Calculated properties

- Cu1 Nb1 O3 (space group R-3c), (0001) biaxial strain, ε = -2%: LDA+SOC calculated minimum direct energy gap 0.354 eV; vs measured: unstrained Cu1 Nb1 O3 (C2/m): smallest direct gap 2.09 eV (powder, diffuse reflectance)
- Cd1 Hg1 S1 Te1 (space group R3m), (0001) biaxial strain, ε = -1.5%: DFT (PBE) energy relative to the unstrained structure 3.108 meV atom⁻¹, mean biaxial stress (tension positive) -1.074 GPa
- Au3 In1 O2 (space group Pmma): SevenNet-0 (machine-learned potential) VRH shear modulus G 15.66 GPa, Hill-averaged Young's modulus 44.29 GPa, Poisson's ratio (Hill) 0.414, aggregate compressional wave velocity VP 3.082 km/s, transverse acoustic velocity vT in polycrystalline form 1.178 km/s, Debye temperature from elastic constants 151.5 K
- spinel cadmium thiochromite (space group Fd-3m): LDA (VWN) magnetic moment per atom 0.86 Bohr magnetons per atom; vs measured: saturation moment per atom 0.8286 μB (single crystal, 4.5 K, SQUID magnetometry at 1 T)
- hcp Sr (space group P63/mmc): PBE+D3 (remark: without LO-TO splitting) top zone-centre optical mode 89 cm-1
- CoZnO2 (space group P3m1): PET-OMat-S (machine-learned potential) (remark: not the ground state) VRH shear modulus G 35.23 GPa, Hill-averaged Young's modulus 97.09 GPa, elastic constant C11 183.3 GPa, elastic constant C12 119.5 GPa, elastic constant C13 97.20 GPa, elastic constant C33 197.2 GPa
- LuInGa2O6 (space group P-3m1): SevenNet-l3i5 (machine-learned potential) lowest optical-branch frequency at the BZ center (negative for an imaginary mode) 76.15 cm-1
- InScO3 (space group P63/mmc), +1% biaxial strain in the (0001) plane, other dimensions held: MACE-MPA-0 (machine-learned potential) energy relative to the unstrained structure 2.980 meV atom⁻¹, mean biaxial stress (tension positive) 3.533 GPa
- Ga1 Ge1 S4 Sb1 (space group R3m): DFT (LDA) (remark: doubtful) DOS within ~0.2 eV of EF 0.162 states/eV per atom
- GaAs (space group P63/mmc), at 4 GPa: GFN1-xTB (tight binding) volume per atom 18.7 A^3/atom; vs measured: GaAs (F-43m) at ambient pressure: volume 22.59 Å³/atom (diffraction)
- Ge1 Pd1 Pt1 Si1 (space group Pmc21): DFT (PBEsol) unit cell dimension a 3.589 Å, b-axis lattice constant 6.097 Å, lattice parameter c 5.631 Å, density 10.84 g/cc, nearest-neighbor distance averaged over all atoms 2.458 Å
- forsterite (dimagnesium silicate): PET-OMat-S+D3(BJ) (machine-learned potential) volume per atom 10.4 A^3/atom; vs measured: volume 10.36 Å³/atom (295 K, diffraction)